First-principles data

r2SCAN gives BaIrGe3 (I4mm) a bulk modulus of 90 GPa.

r²SCAN+rVV10 gives CsAcO<sub>2</sub> (No. 129) a bulk modulus of 39 GPa.

r²SCAN+rVV10 gives ordered W<sub>0.6</sub>Mo<sub>0.4</sub>O<sub>3</sub> (No. 9) a bulk modulus of 45 GPa.

r2SCAN predicts that Mg3ZnN (Pm-3m) has a bulk modulus of 79 GPa.

r2SCAN gives Ba<sub>4</sub>Hf<sub>3</sub>O<sub>10</sub> (No. 139) a bulk modulus of 143 GPa.

r²SCAN+U gives La<sub>4</sub>FeGa<sub>3</sub>O<sub>12</sub> (No. 167) a bulk modulus of 186 GPa.

r²SCAN+U gives NiMn2TiO6 (R3) a bulk modulus of 199 GPa.

r2SCAN predicts that Sc<sub>4</sub>Bi<sub>2</sub>O (No. 139) has a bulk modulus of 80 GPa.

r²SCAN+rVV10 gives BiSbO<sub>3</sub> (No. 62) a bulk modulus of 34 GPa.

r2SCAN predicts that Ca<sub>3</sub>PbTi<sub>4</sub>O<sub>12</sub> (No. 148) has a bulk modulus of 54 GPa.

r²SCAN+U gives Cs<sub>2</sub>La<sub>2</sub>Ti<sub>3</sub>O<sub>10</sub> (No. 139) a bulk modulus of 66 GPa.

r2SCAN predicts that WIr<sub>8</sub>Pb (No. 139) has a bulk modulus of 139 GPa.

r2SCAN predicts that Hf8Si8PS7 (P4mm) has a bulk modulus of 143 GPa.

r²SCAN+rVV10 predicts that BaScSi<sub>3</sub> (No. 191) has a bulk modulus of 59 GPa.

r²SCAN+rVV10 gives Mg<sub>10</sub>Sb<sub>2</sub>Te<sub>7</sub> (No. 119) a bulk modulus of 39 GPa.

r2SCAN gives Be<sub>6</sub>BN<sub>4</sub> (No. 164) a bulk modulus of 213 GPa.

r²SCAN+rVV10 predicts that ordered GeTe<sub>0.25</sub>Se<sub>0.75</sub> (No. 160) has a bulk modulus of 37 GPa. Measurements on GeTe0.25Se0.75 (alloy, P63mc) find a bulk modulus of 20 GPa (synchrotron powder XRD in a diamond anvil cell).

r2SCAN gives β-ZnP<sub>2</sub> (No. 14) a bulk modulus of 76 GPa. In the lab, it shows a bulk modulus of 64.5 GPa (single crystal, ultrasonic velocities).

r2SCAN predicts that K<sub>2</sub>Pd<sub>6</sub>Si (No. 225) has a bulk modulus of 92 GPa.

r²SCAN+U gives MnV<sub>2</sub>O<sub>6</sub> (No. 15) a bulk modulus of 54 GPa.

r2SCAN gives HfBaSi3O9 (P63) a bulk modulus of 85 GPa.

r²SCAN+rVV10 gives NaLiMg4Al10Te20 (I-4) a bulk modulus of 31 GPa.

r2SCAN predicts that BaCu2SiTe4 (P3121) has a bulk modulus of 39 GPa.

r2SCAN gives CoRh<sub>3</sub> (No. 194) a bulk modulus of 256 GPa.